First-principles data

Within PET-MAD-S 1.6+D3(BJ) (machine-learned potential), BaS (barium sulfide) (#194) (starting from the wurtzite structure) is found to have a mean atomic volume of 39.1 A^3/atom. Experimentally, BaS (Fm-3m) has a volume of 32.58 Å³/atom (diffraction).

WSTe (#164) was studied in PBE+D3(BJ), where its mean atomic volume equals 20.6 A^3/atom.

SnBiSbS4 (#119) (P = 3 GPa) was studied in optB88-vdW, where its mean atomic volume equals 25.3 A^3/atom.

Within DFT-PBE, RuFe (#65) is found to have a mean atomic volume of 13.3 A^3/atom.